Computed values

rhombohedral PtFe (R$\bar{3}$m) | DFT (LDA) | electronic density of states near the Fermi level (within about 0.2 eV): 0.837 states/eV per atom | mean carrier speed at the Fermi energy: 4.247 10⁵ m/s | spin polarization near the Fermi level: -32.77 % | maximum local spin moment: 2.718 Bohr magnetons; vs measured: PtFe (CuAuI type, P4/mmm): ordered moment 2.8 μB (for Fe, 300 K, atomically ordered)
trigonal Cd$_2$BiAsTe$_6$ (P31m) | BLYP | electronic density of states near the Fermi level (within about 0.2 eV): 0.588 states/eV per atom
alpha′-Ag$_3$In, under biaxial strain of +0.5% in the (110) plane | DFT-PBEsol | electronic density of states near the Fermi level (within about 0.2 eV): 0.290 states/eV per atom | mean carrier speed at the Fermi energy: 12.40 10⁵ m/s | strain energy per atom: 0.469 meV atom⁻¹ | mean biaxial stress (tension positive): 0.825 GPa
monoclinic ordered W$_{0.25}$Mo$_{0.75}$ (P2/m) | AM05 | electronic density of states near the Fermi level (within about 0.2 eV): 0.557 states/eV per atom | mean carrier speed at the Fermi energy: 7.235 10⁵ m/s
orthorhombic SbBN$_2$ (Pmmn) | DFT (LDA) | electronic density of states near the Fermi level (within about 0.2 eV): 0.276 states/eV per atom
HfTaNbC3 (I4mm) | DFT-PBE | electronic density of states near the Fermi level (within about 0.2 eV): 0.304 states/eV per atom
rhombohedral ordered Ta$_{0.5}$Nb$_{0.5}$P (R$\bar{3}$m), using the TaNbAs$_2$ cell parameters | TPSS | electronic density of states near the Fermi level (within about 0.2 eV): 0.875 states/eV per atom
hexagonal NiPt (P$\bar{6}$m2) | DFT-PBEsol | electronic density of states near the Fermi level (within about 0.2 eV): 1.694 states/eV per atom | mean carrier speed at the Fermi energy: 2.458 10⁵ m/s | spin polarization near the Fermi level: -74.31 % | maximum local spin moment: 0.801 Bohr magnetons; vs measured: Ni0.5Pt0.5 (alloy, Fm-3m): ordered moment 0.28 μB (for Ni, magnetic diffuse neutron scattering)
trigonal RuCoNiSi$_6$ (P3m1), under biaxial strain of -1.5% in the (0001) plane | DFT-PBE | electronic density of states near the Fermi level (within about 0.2 eV): 0.377 states/eV per atom | strain energy per atom: 4.022 meV atom⁻¹ | mean biaxial stress (tension positive): -2.999 GPa
cubic CdPbO$_3$ (Pm$\bar{3}$m) | DFT (LDA) (remark: doubtful) | electronic density of states near the Fermi level (within about 0.2 eV): 0.167 states/eV per atom
rhombohedral LiAu (R$\bar{3}$m) | PW91+SOC | electronic density of states near the Fermi level (within about 0.2 eV): 0.299 states/eV per atom | mean carrier speed at the Fermi energy: 9.775 10⁵ m/s
cubic Laves phase CaAl$_2$, P = 1.5 GPa | vdW-DF-cx | electronic density of states near the Fermi level (within about 0.2 eV): 0.468 states/eV per atom
rhombohedral YZrS$_2$ (R$\bar{3}$m), P = 9 GPa | DFT (LDA) | electronic density of states near the Fermi level (within about 0.2 eV): 0.433 states/eV per atom | mean carrier speed at the Fermi energy: 7.921 10⁵ m/s
orthorhombic MnCoPtNi (Pmmm), under biaxial strain of +1.5% in the (001) plane | DFT (LDA) | electronic density of states near the Fermi level (within about 0.2 eV): 1.182 states/eV per atom | mean carrier speed at the Fermi energy: 2.586 10⁵ m/s | spin polarization near the Fermi level: 34.12 % | maximum local spin moment: 2.617 Bohr magnetons
cubic ThFe$_2$ (Fd$\bar{3}$m), P = 12 GPa | r2SCAN+rVV10 | electronic density of states near the Fermi level (within about 0.2 eV): 1.026 states/eV per atom | spin polarization near the Fermi level: -49.99 % | maximum local spin moment: 2.244 Bohr magnetons
tetragonal BaGeO$_2$S (P4/mmm) | DFT-PBEsol (remark: doubtful) | electronic density of states near the Fermi level (within about 0.2 eV): 0.282 states/eV per atom
NbVSe5 (Cm) | DFT-PBEsol | electronic density of states near the Fermi level (within about 0.2 eV): 0.421 states/eV per atom | spin polarization near the Fermi level: 46.13 % | maximum local spin moment: 0.821 Bohr magnetons
B20 NiSi (P213), +2% uniaxial strain along [001] | DFT-PBE | electronic density of states near the Fermi level (within about 0.2 eV): 0.347 states/eV per atom | strain energy per atom: 1.186 meV atom⁻¹ | stress along the uniaxial loading direction (positive for tension): 1.618 GPa
hcp Mo | DFT-PBE | electronic density of states near the Fermi level (within about 0.2 eV): 1.324 states/eV per atom
CrNbN2 (R-3m) | DFT-PBEsol | electronic density of states near the Fermi level (within about 0.2 eV): 0.487 states/eV per atom | mean carrier speed at the Fermi energy: 5.164 10⁵ m/s | spin polarization near the Fermi level: -6.56 % | maximum local spin moment: 1.824 Bohr magnetons
β-Ti | DFT-r2SCAN | electronic density of states near the Fermi level (within about 0.2 eV): 2.199 states/eV per atom | mean carrier speed at the Fermi energy: 2.967 10⁵ m/s
monoclinic PtPdSi (Pm), under biaxial strain of +0.75% in the (001) plane | DFT-PBEsol | electronic density of states near the Fermi level (within about 0.2 eV): 0.203 states/eV per atom | strain energy per atom: 1.084 meV atom⁻¹ | mean biaxial stress (tension positive): 1.613 GPa
rhombohedral VTiCN (R3m) | DFT-PBEsol | electronic density of states near the Fermi level (within about 0.2 eV): 0.412 states/eV per atom | mean carrier speed at the Fermi energy: 4.374 10⁵ m/s
tetragonal CuO (P4$_2$/mmc), [110]–[001] shear strain: +1.5% | WC | electronic density of states near the Fermi level (within about 0.2 eV): 0.559 states/eV per atom | mean carrier speed at the Fermi energy: 2.965 10⁵ m/s | strain energy per atom: 0.055 meV atom⁻¹ | shear component of the stress tensor: 0.118 GPa